Computed values

With HSE06@PBE, we obtain for ZrHfSiO6 [No. 3] (at 2 GPa) a theoretical band gap of 6.3 eV. Calculations on GdNb3O9 [No. 12] with PBE+U yield an atomic volume of 12 Å³ per atom. With LDA, we obtain for WSTe [No. 6] (under uniaxial strain of -2% in the [010] direction) a mean density of states in a window of roughly ±0.4 eV centred on E_F of 0.288 states/eV per atom. Calculations on rutile HfO2 [P42/mnm] (at 6 GPa) with SCAN yield an atomic volume of 12 Å³ per atom. Experiment gives HfO2 (P21/c) at ambient pressure a volume of 11.53 Å³/atom (diffraction). Calculations on GeSb2Se2Te2 [I-4m2] with PET-MAD-S 1.6 (machine-learned potential) yield an E_form of 0.0 eV/atom. With PBE+D3(BJ), we obtain for SiO2 [No. 33] ((001) biaxial strain, ε = +3%) an average electron effective mass of 0.56 mₑ. Experimentally, SiO2 (amorphous) has an electron mass of 0.5 m_e (film, tunnelling effective mass, thermally grown thin oxide, Fowler-Nordheim tunnelling). With PBE, we obtain for cubic SrTiO3 [Pm-3m] (+2% biaxial strain in the (001) plane) an average electron effective mass of 0.61 mₑ. Experiment gives SrTiO3 (Pm-3m) an electron mass of 1.5 mₑ (a cyclotron mass, at a low temperature, by quantum oscillations, on electron-doped single crystals). With PBE+D3(BJ), we obtain for rhombohedral SbI3 [R-3] (+1% biaxial strain in the (0001) plane) a theoretical band gap of 2.0 eV. Experimentally, unstrained SbI3 (R-3) has a band gap of 2.3 eV. With PBE, we obtain for SnGeSiN4 [No. 6] ((001) biaxial strain, ε = +2%) an average electron effective mass of 0.25 mₑ. With PBEsol, we obtain for SnSiO4 [P2] (+1% uniaxial strain along [010]) an average electron effective mass of 0.46 mₑ. Calculations on ZnGeN2 [No. 160] (strained +1.5% in shear between [11-20] and [1-100]) with revPBE+D3(BJ) yield a wavenumber of the lowest-lying optical phonon at the Brillouin zone centre (negative if imaginary) of 116.3 cm-1. With RPBE, we obtain for Ti [No. 229] a mean density of states in a window of roughly ±0.2 eV centred on E_F of 2.436 states/eV per atom and a Fermi-surface average of v_F of 2.827 10⁵ m/s. Calculations on ZrTi2NbN4 [No. 65] with LDA yield a mean density of states in a window of roughly ±0.2 eV centred on E_F of 0.417 states/eV per atom. With LDA, we obtain for Co5Ni3SiGe3 [No. 156] a mean density of states in a window of roughly ±0.4 eV centred on E_F of 0.850 states/eV per atom and a largest local spin magnetic moment μ_spin of 0.014 μ_B. With HSE06@PBE, we obtain for a sheet of Bi2Sb2Te3Se3 (-1.6% biaxial strain in its plane) a theoretical minimum vertical band gap of 1.114 eV. With PET-MAD-S 1.6 (machine-learned potential), we obtain for Ta2NbWRu4 [No. 99] a G_H of 46.81 GPa, a Young's modulus (Voigt–Reuss–Hill average) of 130.8 GPa, a C11 of 340.5 GPa, a C12 of 118.0 GPa, a C13 of 177.7 GPa and a C33 of 285.0 GPa.